Within r²SCAN, Nb₂Mn₃Fe in C2 is found to have a volume of 14.2 Å³/atom. V₄Mn₃Fe in Pmmm was studied in r²SCAN, where its volume equals 13.3 Å³/atom. IrGa₃ in Cmcm was studied in r²SCAN, where its volume equals 16.1 Å³/atom. Rb₂Cr₂TiTe₆ in C2/m was studied in r2SCAN+rVV10, where its volume equals 32.4 Å³/atom. RbV2SbO8 in Pnma was studied in r²SCAN, where its volume equals 15.1 Å³/atom. Within r²SCAN, ScZr₂Au₆ in C2/m is found to have a volume of 18.8 Å³/atom. BiIn₂Te₄ in I4/m was studied in r2SCAN+rVV10, where its volume equals 35.8 Å³/atom. As measured, BaTiO3 (R3m) has a volume of 12.83 Å³/atom (diffraction). Within r²SCAN, BaTiO₃ (barium titanate) in C2/c is found to have a volume of 17.8 Å³/atom. Measurements on C6H8Cl2CuN4 (P-1) find a volume of 10.61 Å³/atom (100 K, diffraction). Within r2SCAN+rVV10, C6H8Cl2CuN4 in P-1 is found to have a volume of 10.3 Å³/atom. Within r²SCAN, Sc5NiZn4 in P4/mmm is found to have a volume of 17.9 Å³/atom. Within r²SCAN, Mg₂Rh₂B in Cmmm is found to have a volume of 14.2 Å³/atom. Within r²SCAN, Ba₃PtIn₂ in C2/c is found to have a volume of 37.4 Å³/atom. SbS₈Cl₃ in P-1 was studied in r2SCAN+rVV10, where its volume equals 26.2 Å³/atom. Within r²SCAN, EuLu2O4 in Pnma is found to have a volume of 13.8 Å³/atom. C₈H₁₃CdCl₂N₅O₄ in P-1 was studied in r2SCAN+rVV10, where its volume equals 10.0 Å³/atom. BaSr3Ni2 in C2/m was studied in r2SCAN+rVV10, where its volume equals 38.2 Å³/atom.